MnSc2S4 (Fd-3m): theory against experiment

### Curie-Weiss temperature
| source | value | notes |
|---|---|---|
| r²SCAN | -42 K | calculated |
| experiment | -21 K | spinel |
| experiment | -22.9 K | - |

### Volume
| source | value | notes |
|---|---|---|
| SevenNet-0 (machine-learned potential) | 21.36 Å³/atom | calculated |
| PBE | 21.28 Å³/atom | calculated |
| r2SCAN+rVV10 | 21.07 Å³/atom | calculated |
| r²SCAN | 21.3 Å³/atom | calculated |
| experiment | 21.30 Å³/atom | diffraction |

### Lattice constant a
| source | value | notes |
|---|---|---|
| PBE | 10.6 Å | calculated |
| experiment | 10.623 Å | spinel |
| experiment | 10.599 Å | 1.6 K, neutron powder diffraction |
| experiment | 10.613 Å | spinel, X-ray diffraction |
| experiment | 10.621 Å | 295 K, X-ray powder diffraction |

### Density
| source | value | notes |
|---|---|---|
| r2SCAN+rVV10 | 3.07 g/cm³ | calculated |
| r²SCAN | 3.04 g/cm³ | calculated |
| PBE | 3.04 g/cm³ | calculated |
| experiment | 3.03 g/cm³ | spinel |